Calculated properties

* cubic Ga3Li in Pm-3m, in the ScGa3 lattice: rSCAN density of states N(E) averaged over approximately EF ± 0.2 eV 0.342 states/eV per atom, average vF 12.78 10⁵ m/s
* tetragonal caesium superoxide in I4/mmm: revPBE density of states N(E) averaged over approximately EF ± 0.2 eV 2.401 states/eV per atom, average vF 0.723 10⁵ m/s
* tetragonal As2CaPd2 in I4/mmm: LDA density of states N(E) averaged over approximately EF ± 0.2 eV 0.353 states/eV per atom
* Laves phase Bi2K: LDA (remark: doubtful) density of states N(E) averaged over approximately EF ± 0.2 eV 0.285 states/eV per atom
* fcc calcium metal in Fm-3m, shear strain of +4.5% between the [001] and [110] directions: r²SCAN density of states N(E) averaged over approximately EF ± 0.2 eV 1.144 states/eV per atom, unscreened plasma energy averaged over polarisation directions 4.665 eV, ρ × λ (directional average) 12.52 10⁻¹⁶ Ω m², strain energy per atom 4.970 meV atom⁻¹, stress in shear 0.780 GPa
* orthorhombic PtSi in Pnma: GGA-PBEsol density of states N(E) averaged over approximately EF ± 0.2 eV 0.223 states/eV per atom, VRH shear modulus G 78.05 GPa, Young's modulus (Voigt–Reuss–Hill average) 206.9 GPa, polycrystalline Poisson's ratio ν (Hill average) 0.325, longitudinal wave velocity of the polycrystalline aggregate 4.922 km/s, vt (polycrystal) 2.505 km/s
* Ta2VCN2 in P3m1, on the lattice of Ta2NbCN2: GGA-PBE density of states N(E) averaged over approximately EF ± 0.2 eV 0.544 states/eV per atom
* tetragonal Mo2PtTi in P42/mmc: GGA-PBEsol density of states N(E) averaged over approximately EF ± 0.2 eV 1.254 states/eV per atom, VRH shear modulus G 90.94 GPa, Young's modulus (Voigt–Reuss–Hill average) 243.3 GPa, second-order elastic constant C11 462.8 GPa, second-order elastic constant C12 157.5 GPa, second-order elastic constant C13 143.6 GPa
* hexagonal C2TaV in P-6m2, in the TaNbC2 lattice: GGA-PBE density of states N(E) averaged over approximately EF ± 0.2 eV 0.692 states/eV per atom, average vF 2.743 10⁵ m/s, spin polarization around the Fermi energy 6.83 %, maximum site-projected spin moment 1.063 Bohr magnetons
* TlSe-type TlInTe2 in I4/mcm, on the lattice of TlInSe2: WC density of states N(E) averaged over approximately EF ± 0.2 eV 0.029 states/eV per atom
* hexagonal tantalum diboride: GGA-PBEsol density of states N(E) averaged over approximately EF ± 0.2 eV 0.336 states/eV per atom, average vF 8.795 10⁵ m/s, unscreened plasma energy averaged over polarisation directions 9.197 eV, ab-plane unscreened plasma frequency 9.108 eV, Drude plasma energy ħω_p along the c axis 9.372 eV, ρ × λ (directional average) 5.719 10⁻¹⁶ Ω m²
* B2 AuY in Pm-3m: r²SCAN density of states N(E) averaged over approximately EF ± 0.2 eV 0.512 states/eV per atom, average vF 6.966 10⁵ m/s
* trigonal HfMoN in P3m1, in the HfMoC lattice: GGA-PBEsol density of states N(E) averaged over approximately EF ± 0.2 eV 0.342 states/eV per atom, average vF 5.671 10⁵ m/s, unscreened plasma energy averaged over polarisation directions 4.637 eV, ab-plane unscreened plasma frequency 4.480 eV, Drude plasma energy ħω_p along the c axis 4.936 eV, ρ × λ (directional average) 13.95 10⁻¹⁶ Ω m²
* hexagonal ordered MoAs0.5P0.5 in P-6m2, in the Ta2AsP lattice: GGA-PBE density of states N(E) averaged over approximately EF ± 0.2 eV 0.524 states/eV per atom, average vF 4.915 10⁵ m/s
* cubic GaHfNi2 in Fm-3m, in the TaNi2Ga lattice: GGA-PBEsol density of states N(E) averaged over approximately EF ± 0.2 eV 0.680 states/eV per atom, average vF 3.618 10⁵ m/s, maximum site-projected spin moment 0.000 Bohr magnetons
* tetragonal zirconium monosulfide in P4/nmm, shear strain of +2.25% between the [100] and [001] directions: GFN1-xTB (tight binding) (remark: doubtful: the cells may differ in a second way, such as a distortion that only some of them made, so their differences needn't come from the stated change) density of states N(E) averaged over approximately EF ± 0.2 eV 2.853 states/eV per atom, average vF 0.759 10⁵ m/s, strain energy per atom -11.72 meV atom⁻¹, stress in shear -2.292 GPa
* cubic niobium(II) oxide in Pm-3m: LDA density of states N(E) averaged over approximately EF ± 0.2 eV 0.371 states/eV per atom
* NaCl-type lanthanum monosulphide, -2.4% (001) biaxial strain, out-of-plane dimension fixed: r²SCAN density of states N(E) averaged over approximately EF ± 0.2 eV 0.525 states/eV per atom, average vF 7.462 10⁵ m/s, unscreened plasma energy averaged over polarisation directions 6.041 eV, ab-plane unscreened plasma frequency 6.123 eV, Drude plasma energy ħω_p along the c axis 5.873 eV, ρ × λ (directional average) 11.07 10⁻¹⁶ Ω m²
* hexagonal HfN2W in P-6m2: GGA-PBEsol density of states N(E) averaged over approximately EF ± 0.2 eV 0.167 states/eV per atom, average vF 2.764 10⁵ m/s, VRH shear modulus G 208.5 GPa, Young's modulus (Voigt–Reuss–Hill average) 513.7 GPa, second-order elastic constant C11 600.1 GPa, second-order elastic constant C12 191.0 GPa
* beta-cobalt monoaluminide: r²SCAN density of states N(E) averaged over approximately EF ± 0.2 eV 0.358 states/eV per atom, average vF 3.265 10⁵ m/s, unscreened plasma energy averaged over polarisation directions 3.826 eV, ρ × λ (directional average) 19.41 10⁻¹⁶ Ω m²
* cubic AgAl in P213, in the PdAl lattice: GGA-PBE density of states N(E) averaged over approximately EF ± 0.2 eV 0.238 states/eV per atom
* tetragonal Si3W2 in I4/mmm, in the W2Al3 lattice: LDA density of states N(E) averaged over approximately EF ± 0.2 eV 0.617 states/eV per atom
* face-centered cubic elemental lithium: r²SCAN density of states N(E) averaged over approximately EF ± 0.2 eV 0.457 states/eV per atom, average vF 8.804 10⁵ m/s, unscreened plasma energy averaged over polarisation directions 6.902 eV, ρ × λ (directional average) 9.593 10⁻¹⁶ Ω m²; vs expt.: Li (Im-3m): plasma energy 6.4 eV (by fitting optical data)
* L12 Ir3Ti: WC density of states N(E) averaged over approximately EF ± 0.2 eV 0.679 states/eV per atom, average vF 4.879 10⁵ m/s
* L12 trinickel silicide, under uniaxial strain of -2.4% in the [110] direction, other dimensions fixed: LDA (remark: doubtful) density of states N(E) averaged over approximately EF ± 0.2 eV 0.428 states/eV per atom
* HfNi2Si2 in I4/mmm: GGA-PBEsol density of states N(E) averaged over approximately EF ± 0.2 eV 0.522 states/eV per atom, VRH shear modulus G 83.49 GPa, Young's modulus (Voigt–Reuss–Hill average) 218.5 GPa, second-order elastic constant C11 269.2 GPa, second-order elastic constant C12 128.7 GPa, second-order elastic constant C13 157.0 GPa
* B2 RuTi: r²SCAN density of states N(E) averaged over approximately EF ± 0.2 eV 0.225 states/eV per atom, average vF 7.494 10⁵ m/s, unscreened plasma energy averaged over polarisation directions 4.734 eV, ρ × λ (directional average) 16.37 10⁻¹⁶ Ω m²
* nickeline (nickel monoarsenide) in P63/mmc: r2SCAN+rVV10 density of states N(E) averaged over approximately EF ± 0.2 eV 0.485 states/eV per atom
* hexagonal Si2WZr in P-6m2: GGA-PBEsol density of states N(E) averaged over approximately EF ± 0.2 eV 0.764 states/eV per atom, average vF 4.011 10⁵ m/s, unscreened plasma energy averaged over polarisation directions 4.713 eV, ab-plane unscreened plasma frequency 4.705 eV, Drude plasma energy ħω_p along the c axis 4.729 eV, ρ × λ (directional average) 10.52 10⁻¹⁶ Ω m²
* Ti2NbAl5 in P4/mmm: RPBE density of states N(E) averaged over approximately EF ± 0.2 eV 0.494 states/eV per atom
* CuAl2 in P4/mmm: r²SCAN density of states N(E) averaged over approximately EF ± 0.2 eV 0.264 states/eV per atom, unscreened plasma energy averaged over polarisation directions 8.035 eV, ab-plane unscreened plasma frequency 7.559 eV, Drude plasma energy ħω_p along the c axis 8.912 eV, ρ × λ (directional average) 9.701 10⁻¹⁶ Ω m², resistivity–mean free path product in the basal plane 10.73 10⁻¹⁶ Ω m²
* α-Zr in P63/mmc: GGA-PBE density of states N(E) averaged over approximately EF ± 0.2 eV 1.015 states/eV per atom, average vF 3.315 10⁵ m/s, VRH shear modulus G 33.82 GPa, Young's modulus (Voigt–Reuss–Hill average) 90.63 GPa, second-order elastic constant C11 142.7 GPa, second-order elastic constant C12 67.63 GPa; vs expt.: shear modulus 35 GPa (hcp), Young's modulus 96 GPa (hcp), C11 143.4 GPa (hcp, single crystal, 298 K), C12 73 GPa (hexagonal, single crystal, 298 K)